Calculated properties

Q: What does GLLB-SC give for GaB3N2P2 in P3m1?
A: The calculated energy band gap is 0.32 eV.

Q: What does r²SCAN give for Ti6Ni16Ge7 in Fm-3m?
A: The calculated energy band gap is 0.00 eV.

Q: What does PBE+D3(BJ) give for MgAg₂Al in Fm3̄m (at the lattice parameters of MgAg₂Cd)?
A: The calculated energy band gap is 0.00 eV.

Task: estimate the LDA result for CdI2-type hafnium disulphide (strained +2.25% in shear between [11̄00] and [0001]).
Answer: calculated energy band gap 0.57 eV
Experimentally, unstrained HfS2 (P-3m1) has a band gap of 1.7 eV.

Q: What does B3LYP give for CdHgS₂ in P3m1?
A: The calculated energy band gap is 1.36 eV.

Task: estimate the GW (G0W0@PBEsol) result for AlInN₂ in R3̄m.
Answer: calculated energy band gap 2.91 eV
Experimentally, Al0.5In0.5N (alloy, wurtzite, P63mc) has an optical gap of 2.56 eV (film, sputtered on sapphire, degenerate n-type 10^20-10^21 cm-3, Burstein-Moss shifted).

Q: What does GGA-PBEsol give for Ti₅Co₁₁ in P4mm (-0.8% isotropic strain within the (100) plane)?
A: The calculated energy band gap is 0.00 eV.

Q: What does HSE03 give for In3GaN4 in Pm (+4.5% shear strain between [001] and [010])?
A: The calculated energy band gap is 0.80 eV.

Q: What does GGA-PBE give for IrPt₇Si₈ in Pm?
A: The calculated energy band gap is 0.00 eV.

Q: What does HSE06 give for a nanosheet of germanium monoselenide?
A: The calculated energy band gap is 1.25 eV.

Task: estimate the r²SCAN result for Sr2NbZrO6 in P4/mmm.
Answer: calculated energy band gap 0.00 eV

Q: What does GW (G0W0@PBE) give for GaAlNP in Cm (-3% isotropic strain within the (010) plane)?
A: The calculated energy band gap is 1.15 eV.

Task: estimate the GGA-PBE result for WO₂Br in P4/mmm.
Answer: calculated energy band gap 0.00 eV

Q: What does HSE06@PBE give for Ge₂SiN₄ in Cc?
A: The calculated energy band gap is 3.80 eV.

Q: What does WC give for Pb2ZrTiO6 in P4/mmm?
A: The calculated energy band gap is 2.19 eV.

Task: estimate the GGA-PBE result for anatase-type zirconium dioxide.
Answer: calculated energy band gap 3.96 eV
As measured, ZrO2 (P21/c) has a band gap of 5.5 eV.